- CsKWO2F4 (Cm), +1.5% biaxial strain in the (001) plane: DFT-PBEsol (remark: without LO-TO splitting) highest Γ-point phonon frequency 860 1/cm
- NbHfCN (R3m): PET-OMat-S (machine-learned potential) V/N 11.7 Å³ per atom
- ordered Mo$_{0.75}$W$_{0.25}$Se$_3$ (R$\bar{3}$): PET-OMAD-S (machine-learned potential) polycrystalline shear wave velocity 2.635 km s⁻¹, Debye temperature Θ$_D$ from the average sound velocity 313.2 K
- NiPd$_2$Sn intermetallic (P4/mmm): PET-OMAD-S (machine-learned potential) Hill-averaged shear modulus G$_H$ 66.11 GPa, E$_{Hill}$ 175.4 GPa, highest zone-center phonon frequency of the computed cell 242.3 1/cm, energy relative to the composition-weighted average of Pd$_3$Sn and Ni$_3$Sn in their Pm$\bar{3}$m forms 38.96 meV/atom, Poisson's ratio from the Hill-averaged bulk and shear moduli 0.326, isotropic aggregate V$_P$ 4.818 km s⁻¹
- ordered Mg$_{0.25}$Cd$_{0.5}$Zn$_{0.25}$O (Imma): GW (G0W0@HSE06) calculated VBM–CBM gap 2.19 eV
- WNbC$_2$ (tungsten niobium carbide) (Pmm2), on the lattice of WMoC2: DFT-r2SCAN density of states within about 0.2 eV of the Fermi energy 0.565 states/eV per atom, ⟨v$_F$⟩ 4.012 10⁵ m/s
- Sc$_2$CdO$_4$ (scandium cadmium oxide) (R3m), on the lattice of Sc2ZnO4: DFT-HSE06 calculated direct band gap 4.029 eV
- CaZnSi (calcium zinc silicide) (I4$_1$md): HISS (remark: without LO-TO splitting) highest Γ-point phonon frequency 330 1/cm
- Rb$_2$ScInI$_4$Br$_2$ (P$\bar{1}$): DFT-HSE06 calculated VBM–CBM gap 2.90 eV
- In2Al2As3Sb (Cm): B1WC calculated direct band gap 1.095 eV
- PtTe (R-3m), +1.6% biaxial strain in the (0001) plane, other dimensions held: optB88-vdW (remark: without LO-TO splitting) highest Γ-point phonon frequency 159 1/cm; vs experiment: PtTe (R-3m): highest zone-centre phonon = 185.1 cm⁻¹ (film, Raman)
- Zr$_2$TiS$_3$H$_3$I$_3$ (Cm): DFT (LDA) calculated direct band gap 1.347 eV
- ZrNbGe$_2$Sb$_2$ (P4mm), -2% biaxial strain in the (001) plane: DFT-PBEsol lowest zone-center optical phonon frequency (negative if imaginary) 109.8 1/cm
- GaAlP2 (Pmc21): PET-MAD-S 1.6+D3(BJ) (machine-learned potential) isotropic average of the lattice thermal conductivity tensor at room temperature 46.44 W/(m K), κ$_l$,avg (300 K, no isotope scattering) 47.65 W/(m K)
- TiVPd$_2$Si$_4$ (titanium vanadium palladium silicide) (P4/mmm): DFT-r2SCAN density of states within about 0.2 eV of the Fermi energy 0.600 states/eV per atom
- ordered Ge$_{0.5}$Si$_{0.5}$O$_2$ (I$\bar{4}$): TASK calculated VBM–CBM gap 7.21 eV